Computed values

Calculations on 24R-CSi with DFT (PBEsol) yield a volume of 10.5 Å³/atom. Experimentally, it has a volume of 10.37 Å³/atom (24-layer polytype, diffraction).

Calculations on InN₂Y (P4/nmm) ((001) in-plane biaxial strain of +1.5%) with MACE-MPA-0+D3(BJ) (machine-learned potential) yield a volume of 14.0 Å³/atom.

Calculations on ordered Zr₀.₅Hf₀.₅O₂ (P-4m2) ((001) in-plane biaxial strain of +1%) with DFT (PBE) yield a volume of 11.6 Å³/atom.

With MACE-MPA-0 (machine-learned potential), we obtain for ordered Cd₀.₈Hg₀.₂S (I-4m2) a volume of 26.5 Å³/atom.

With DFT (PBEsol), we obtain for hexagonal close-packed La (under uniaxial strain of -1.2% in the [11-20] direction) a volume of 34.3 Å³/atom. Experiment gives unstrained La (Fm-3m) a volume of 37.13 Å³/atom (diffraction).

Calculations on GeIr (Pnma) ((001) in-plane biaxial strain of +1%) with DFT (PBEsol) yield a volume of 15.6 Å³/atom. When unstrained GeIr (Pnma) is measured, the volume is 15.37 Å³/atom (diffraction).

Calculations on NaC8 (Fddd) with DFT (PBE) yield a volume of 11.1 Å³/atom.

Calculations on α-GeSe (Pnma) (under uniaxial strain of -0.75% in the [001] direction) with DFT (LDA) (remark: doubtful: it relaxed to a cell whose proportions differ from the given one's by over 8%) yield a volume of 21.3 Å³/atom. As measured, unstrained GeSe (Pnma) has a volume of 22.91 Å³/atom (diffraction).

Calculations on ordered Mg₀.₁₂₅Zn₀.₈₇₅S (Pm) with SevenNet-l3i5 (machine-learned potential) yield a volume of 20.6 Å³/atom.

With DFT (PBEsol), we obtain for HfZr3O8 (C2/m) a volume of 12.6 Å³/atom.

Calculations on ordered InP₀.₅Sb₀.₅ (R3m) (under uniaxial strain of +0.75% in the [0001] direction) with DFT (r2SCAN) yield a volume of 30.5 Å³/atom.

Calculations on Sn4GeSi7 (Cm) with WC yield a volume of 25.1 Å³/atom.